r2SCAN meta-GGA gives Au₇Mn in I4/mmm, No. 139 a net spin moment of 0.00 μB per atom.

r2SCAN meta-GGA predicts that Ni7Cu2 in P-31m (at 12 GPa) has a DOS near EF (about ±0.2 eV) of 1.049 states/eV per atom, a spin polarization near the Fermi level of -70.69 % and a largest local spin magnetic moment μ_spin of 0.678 Bohr magnetons.

HSE06+D3(BJ) gives C₆H₈Ga₂O₄ in P1̄, No. 2 a calculated E_gap of 3.82 eV.

HSE06 hybrid DFT predicts that SnAuCu in I4/mmm, No. 139 (under biaxial strain of +1% in the (001) plane) has a V/N of 18.5 Å^3/atom.

mBEEF predicts that V₂MgS₄ in Fd3̄m, No. 227 has a calculated E_gap of 0.00 eV.

HSE06 hybrid DFT gives Li₂Pb₂STeF₂ in P4mm, No. 99 (fixed Ba₂Li₂STeF₂ cell) an onset energy of strong light absorption (abs. coeff. 10/μm) of 3.106 eV, a reflectance R at λ = 589 nm of 22.16 %, a refractive index at 589 nm of 2.778, an extinction coefficient at 589 nm of 0.011, a refractive index at 193 nm of 1.550 and an extinction coefficient at 193 nm of 1.204.

r2SCAN meta-GGA predicts that Al₄GaSc₃N₈ in Cm, No. 8 (under biaxial strain of -2% in the (010) plane) (remark: doubtful) has a reciprocal of the direction-averaged inverse hole effective mass of 3.168 m_e.

MS1 predicts that Ta5V2 in I4/mmm has a DOS near EF (about ±0.2 eV) of 1.416 states/eV per atom.

r²SCAN+rVV10 predicts that C4Br2F6Te in C2/c has a V/N of 17.8 Å^3/atom.

PET-OMat-S (machine-learned potential) gives Ca₆LiNa₂N₃Te₃ in C2/m, No. 12 a polycrystalline shear modulus in the Voigt-Reuss-Hill approximation of 39.23 GPa, a Hill Young's modulus EH of 93.19 GPa, a ν (Hill average) of 0.188, a longitudinal wave velocity of the polycrystalline aggregate of 5.298 km s⁻¹, a transverse wave speed cT in a polycrystalline solid of 3.285 km s⁻¹ and a Debye temperature from elastic constants of 385.6 K.

DFT (PBEsol) gives HfAgScS₄ in Imma, No. 74 (uniaxial strain ε = -3% along [010]) a calculated E_gap of 0.50 eV.

PET-OMat-S (machine-learned potential) gives AlIn₇N₄P₄ in P3m1, No. 156 (remark: without LO-TO splitting) a highest-frequency Γ mode without LO–TO splitting of 511 cm⁻¹.

DFT (PBEsol) predicts that Rb2MoOCl5 in I4mm (on the lattice of Cs2MoOCl5) has a net spin moment of 0.11 μB per atom.

BEEF-vdW gives Rb₂Na₂TeSe in Imma, No. 74 a calculated E_gap of 1.90 eV.

DFT (PBEsol) predicts that InAl3P4 in Amm2 (+1% biaxial strain in the (100) plane) has a calculated Eg^dir of 1.309 eV.

vdW-DF3-opt2 gives KHgCl3 in Pm-3m a DOS near EF (about ±0.2 eV) of 0.135 states/eV per atom, a polycrystalline shear modulus in the Voigt-Reuss-Hill approximation of 9.27 GPa, a Hill Young's modulus EH of 25.48 GPa, a single-crystal elastic constant C11 of 54.77 GPa, a single-crystal elastic constant C12 of 22.99 GPa and a single-crystal elastic constant C44 of 6.37 GPa.

r2SCAN meta-GGA gives Al₂Ru in I4/mmm, No. 139 a V/N of 13.7 Å^3/atom.

DFT (PBEsol) gives NiCaPH in P6₃mc, No. 186 a DOS near EF (about ±0.2 eV) of 0.796 states/eV per atom.

r2SCAN meta-GGA gives CdZn2STe2 in C222 (-2% biaxial strain in the (001) plane) a calculated E_gap of 0.26 eV.

r²SCAN+D3(BJ) gives C₂H₉N₄O₄P in Cc, No. 9 (remark: doubtful) a reciprocal of the direction-averaged inverse hole effective mass of 5.196 m_e.

r2SCAN meta-GGA gives FeNi₂ in P2/m, No. 10 (shear strain of +1.8% between the [010] and [001] directions) a DOS near EF (about ±0.2 eV) of 0.751 states/eV per atom, a spin polarization near the Fermi level of -64.67 % and a largest local spin magnetic moment μ_spin of 2.936 Bohr magnetons.

r²SCAN+rVV10 predicts that Pd₃Mg₃P₄ in P4̄3m, No. 215 (fixed Mg₃Cu₃P₄ cell) (remark: doubtful) has a DOS near EF (about ±0.2 eV) of 0.430 states/eV per atom.

HSE06+D3(BJ) gives Cl in C2/m, No. 12 an electron effective mass of 0.85 m_e.

MACE-MPA-0 (machine-learned potential) gives VNiO₄ in C2/m, No. 12 (uniaxial strain ε = +1.5% along [010]) a V/N of 11.8 Å^3/atom.

When CaO (Fm-3m) is measured, the volume is 13.91 Å³/atom (diffraction). DFT (PBEsol) predicts that CaO in P63/mmc has a V/N of 13.6 Å^3/atom.

HSE06 hybrid DFT predicts that PbSnGe₄Si₁₀ in Amm2, No. 38 has a calculated E_gap of 0.96 eV.

MACE-MPA-0 (machine-learned potential) predicts that Fe₂Ca₃O₆ in R3̄c, No. 167 has a V/N of 12.3 Å^3/atom.

mBEEF gives FeOsBaO₆ in P3̄1m, No. 162 a DOS near EF (about ±0.4 eV) of 0.393 states/eV per atom, a spin polarization near the Fermi level of -26.11 % and a largest local spin magnetic moment μ_spin of 2.239 Bohr magnetons.

rVV10 predicts that C₂CdN₂Se₂ in P2₁/c, No. 14 has a V/N of 20.5 Å^3/atom.

SevenNet-0 (machine-learned potential) predicts that InMnAsSe in R3m, No. 160 (remark: not the ground state) has a polycrystalline shear modulus in the Voigt-Reuss-Hill approximation of 15.81 GPa, a Hill Young's modulus EH of 42.67 GPa, a single-crystal elastic constant C11 of 74.11 GPa, a single-crystal elastic constant C12 of 41.07 GPa, a single-crystal elastic constant C13 of 31.47 GPa and a single-crystal elastic constant C33 of 70.77 GPa.

DFT (PBEsol) gives AgScSi₂ in P4/nmm, No. 129 a B0 of 102 GPa.

MACE-MPA-0 (machine-learned potential) predicts that Ag₃Ni₄Co in P4mm, No. 99 has a V/N of 13.6 Å^3/atom.